Calculated properties

Calculations on Be8BCl3F16 [No. 44] with hybrid DFT (HSE06) yield a theoretical band-gap energy of 6.49 eV. With r2SCAN+rVV10, we obtain for Ni22Ge7Se4 [No. 38] a theoretical band-gap energy of 0.00 eV. Calculations on Gd3Al4Si2O4N7 [P4bm] with r2SCAN+rVV10 yield a theoretical band-gap energy of 2.65 eV. With r2SCAN+rVV10, we obtain for a neutral Cu vacancy in RbKCuVTe4 [P2/c] a net moment change per monovacancy (ΔM_vac) of 0.00 μB. Calculations on rutile ruthenium dioxide with DFT (r2SCAN) yield a maximum magnetic moment on an individual atom of 0.75 μB, a J_s of 0.00 T, a magnitude of the spin polarisation P at the Fermi energy of 0.00 % and a min(E_non-FM) − E_FM of -30 meV per magnetic atom. Calculations on the (100) surface of Ni2Ge [Pnma] with RPBE yield a DFT (RPBE) adsorption energy for H* of -0.04 eV, a DFT (RPBE) adsorption energy for S* of -0.85 eV and a hydrogen adsorption energy minus sulfur adsorption energy calculated with the RPBE functional of 0.81 eV. Calculations on GaY5Si6O21 [No. 5] with PBE0 yield a volume per atom of 12.4 Å³/atom. Calculations on CaRbAs [No. 129] with r2SCAN+rVV10 yield a formation energy per atom of -1.04 eV atom⁻¹. With r2SCAN+rVV10, we obtain for TlGeTeO6 [P312] a formation energy per atom of -1.33 eV atom⁻¹. Calculations on Pt2Ti3C2 [No. 166] with revTPSS yield a crystallographic density D_x of 10.63 g cm⁻³ and a total density of states (TDOS) at E_F of 0.40 per eV per atom. Measurements on V2O5 (Pmmn) find a smallest direct gap of 2.3 eV (powder, diffuse reflectance). With hybrid DFT (HSE06), we obtain for V2O5 [P1] a theoretical direct band gap of 2.69 eV. Calculations on Ag4SiO4 [P42/n] with hybrid DFT (HSE06) yield a theoretical direct band gap of 2.40 eV and a theoretical band-gap energy (incl. SOC) of 1.84 eV. Calculations on GdFeO3-type RhBiO3 with DFT (r2SCAN) (remark: with spin-orbit coupling) yield a formation energy ΔE_cp relative to the most competing phases of 34 meV per atom. With the study of doping limits (r2SCAN, against HSE06's band edges), we obtain for Ag2HgSiSe2S2 [C2] an n-type pinning energy below the CBM of 0.41 eV and a p-type doping limit relative to the valence band maximum of 0.23 eV. With DFT (r2SCAN), we obtain for Sc2BeMgO5 [No. 55] a G of 84 GPa and a Young modulus of 216 GPa. Calculations on Ca2ZrO4 [Pbca] with DFT (r2SCAN) yield a magnetization M of 0.00 Bohr magnetons per atom. Calculations on Ta4FeRu2 [I4/mmm] with DFT (r2SCAN) yield a bulk modulus B of 222 GPa. With r2SCAN, against HSE06's band edges, we obtain for interstitial H in SiB3 [Imma] a depth of the donor charge transition level from the CBM of 0.51 eV, an acceptor energy level E_A measured from the top of the valence band of 1.67 eV, a distance of the deepest charge transition level from the closer band edge of 0.51 eV and a ΔE_form(H_i, q = +1) at the VBM of 0.32 eV. With DFT (r2SCAN), we obtain for Nb31Se4S4 [No. 12] a G of 39 GPa and a Young modulus of 103 GPa. Calculations on NaSc6SiBr12 [R-3] with DFT (r2SCAN) yield a bulk modulus B of 22 GPa. With r2SCAN+rVV10, we obtain for LiK3Si4 [No. 198] a crystallographic density D_x of 1.70 g cm⁻³, a formation energy ΔE_cp relative to the most competing phases of 32 meV per atom and an atomisation energy per atom of 3.11 eV atom⁻¹. Calculations on Na2B5C2N3 [No. 20] with DFT (r2SCAN) yield a bulk modulus B of 113 GPa. Calculations on Sn4Al7Mg4Na15O30 [No. 5] with DFT (r2SCAN) yield a volume per atom of 10.4 Å³/atom. With r2SCAN+rVV10, we obtain for Pt11Bi16I6 [P4212] a magnetization M of 0.00 Bohr magnetons per atom.